{"compound": "GaAl5PAs5", "space_group": "P3m1", "system": "+1.2% biaxial strain in the (0001) plane", "method": "MGGAC", "calculated band gap [eV]": 2.34}
{"compound": "trigonal NbWSSe₃", "space_group": "P3m1", "system": "-0.8% equibiaxial strain in (0001)", "method": "HSEsol", "calculated band gap [eV]": 0.00}
{"compound": "tetragonal MgZnSe₂", "space_group": "P4̄m2", "system": "P = 4 GPa", "method": "r²SCAN", "calculated band gap [eV]": 2.69}
{"compound": "hexagonal molybdenum monophosphide", "space_group": "P6̄m2", "method": "GW (G₀W₀@PBE)", "calculated band gap [eV]": 0.00, "measured": "band gap = 0 eV (a metal, no gap)"}
{"compound": "tetragonal HfAu₅Al", "space_group": "P4/mmm", "system": "in the unit cell of HfPt₅Al", "method": "HSE06", "calculated band gap [eV]": 0.00}
{"compound": "rhombohedral stannous iodide", "space_group": "R3̄m", "system": "in the unit cell of PbI₂", "method": "r²SCAN+rVV10", "calculated band gap [eV]": 2.06, "measured": "unstrained SnI2 (C2/m): band gap = 2.4 eV"}
{"compound": "monoclinic copper trifluoride", "space_group": "C2/m", "system": "-0.8% equibiaxial strain in (001)", "method": "PBEsol+DMFT", "calculated band gap [eV]": 4.51}
{"compound": "tetragonal Ba₂Sr₂Cd₄Si₃Ge", "space_group": "I4mm", "system": "in the unit cell of Ba₂Sr₂Mg₄Si₃Ge", "method": "HSE06", "calculated band gap [eV]": 0.00}
{"compound": "tetragonal Pb₂Hg₂ZnS₅", "space_group": "I4̄m2", "method": "PBE0", "calculated band gap [eV]": 2.05}
{"compound": "anatase TiO2", "space_group": "I41/amd", "method": "LDA", "calculated band gap [eV]": 2.03, "measured": "band gap = 3.2 eV (anatase)"}
{"compound": "monoclinic K₂Lu₄TaNbO₁₂", "space_group": "Cm", "method": "PBEsol", "calculated band gap [eV]": 3.44}
{"compound": "tetragonal AgPbTeF", "space_group": "P4/nmm", "system": "P = 3 GPa", "method": "r²SCANh", "calculated band gap [eV]": 1.55}
{"compound": "rhombohedral PbHgSe₂", "space_group": "R3m", "method": "B1WC", "calculated band gap [eV]": 1.34}
{"compound": "HfSnS2Se2", "space_group": "C2/m", "method": "HISS", "calculated band gap [eV]": 0.66}
{"compound": "cubic HfAuGa", "space_group": "F4̄3m", "method": "HSE06", "calculated band gap [eV]": 0.85}
{"compound": "Al2HfO5", "space_group": "Cmcm", "method": "PBEsol", "calculated band gap [eV]": 5.00}